First-principles data

MnFe2O4 (P3m1, #156); r2SCAN+U+rVV10; B_0 103 GPa [measured: MnFe2O4 (spinel, Fd-3m): bulk modulus = 185 GPa]
Sc4MnCo6Si (P-3m1, #164); r2SCAN+rVV10 (remark: the magnetic order is undecided); magnetic moment per atom 0.00 μ_B/atom
Zn2InAsN4 (I-4, #82); r2SCAN; B_0 162 GPa
MnCo3Ni4Ge4 (P-3m1, #164); r2SCAN; largest atom-resolved magnetic moment 3.56 Bohr magnetons; magnetization 0.00 T; absolute DOS spin polarization at E_F 0.00 %; energy of the lowest non-ferromagnetic order relative to the ferromagnetic state -37 meV per magnetic atom
NaLi5S3 (Imm2, #44); r2SCAN+rVV10; V/N 16.6 Å³/atom
LiCoO2 (Fd-3m); r2SCAN+U; shear modulus G 114 GPa; E 281 GPa [measured: LiCoO2 (R-3m): shear modulus = 80 GPa (pulse-echo ultrasound), Young's modulus = 191 GPa (nanoindentation)]
SnTeO4 (Pna2_1, #33); r2SCAN+rVV10; magnetic moment per atom 0.00 μ_B/atom
Ta2RhZn (P4mm, #99); r2SCAN; D_calc 13.88 g/cm3; formation energy ΔE_cp relative to the most competing phases 65 meV/atom; cohesive energy per atom 6.03 eV per atom; density of states at the Fermi level 0.50 per eV per atom
LiO2 (Pbca); r2SCAN; V/N 9.6 Å³/atom [measured: LiO2 (Fm-3m): volume = 8.59 Å³/atom (diffraction)]
La2NbAg (P4/nmm, #129); PBEsol; V/N 26.0 Å³/atom
Co2Ni4Si3 (Pnma, #62); r2SCAN (remark: the magnetic order is undecided); magnetic moment per atom 0.08 μ_B/atom
Y3SbO7 (P21/c); r2SCAN+rVV10; E_form -3.22 eV per atom
VCoP2 (P-3m1, #164); r2SCAN; V/N 13.0 Å³/atom
NbCr4C3 (R-3m); r2SCAN; E_form -0.10 eV per atom
VMoC (P4/nmm, #129); r2SCAN; E_form -0.29 eV per atom
MnGeSi2N5 (P21/m); r2SCAN; V/N 11.1 Å³/atom